First-principles data

Experiment gives Ca3GeO (Imma) a band gap of 0.8 eV (powder, diffuse reflectance).
Task: estimate the vdW-DF-cx result for Ca3GeO (Imma) (remark: doubtful: the gap is so narrow that the bands may be crossed or inverted).
Answer: computed energy band gap 0.06 eV

Task: estimate the HSE result for RbLi2PSeS3 (Cm).
Answer: computed energy band gap 3.26 eV

Task: estimate the GGA-PBEsol result for ordered In0.75Al0.25As (P-4m2) (remark: doubtful: the gap is so narrow that the bands may be crossed or inverted).
Answer: computed energy band gap 0.10 eV

Task: estimate the HSEsol result for PtRu (P4/mmm).
Answer: computed energy band gap 0.00 eV

Task: estimate the HSE result for Al2C3N6 (R-3c).
Answer: computed energy band gap 4.21 eV

Task: estimate the HSE result for AlIn2P2As (Cm) (at 0.5 GPa).
Answer: computed energy band gap 1.67 eV

Measurements on unstrained CdAs2 (I4122) find a band gap of 1.0 eV (298 K).
Task: estimate the HSE result for CdAs2 (I4122) (-0.8% uniaxial strain along [001]).
Answer: computed energy band gap 0.92 eV

As measured, HfPbO3 (perovskite, Pbam) has a band gap of 3.4 eV (optical measurement).
Q: What does r²SCAN give for HfPbO3 (R3m)?
A: The computed energy band gap is 3.54 eV.

Q: What does optB88-vdW give for LiSc2NbO6 (R3) (+4.5% biaxial strain in the (0001) plane)?
A: The computed energy band gap is 3.56 eV.

Q: What does DD-RSH-CAM give for Al4PAs2Sb (I-42m) (+3% uniaxial strain along [100], other dimensions held)?
A: The computed energy band gap is 1.73 eV.

Task: estimate the SCAN0 result for NaCuHgSnSe4 (I-4) (-1.2% biaxial strain in the (110) plane).
Answer: computed energy band gap 1.54 eV

Measurements on ZnLiNaS2 (alloy, P-3m1) find a band gap of 3.41 eV (UV-Vis transmission).
Q: What does HSE give for ZnLiNaS2 (P3m1)?
A: The computed energy band gap is 3.04 eV.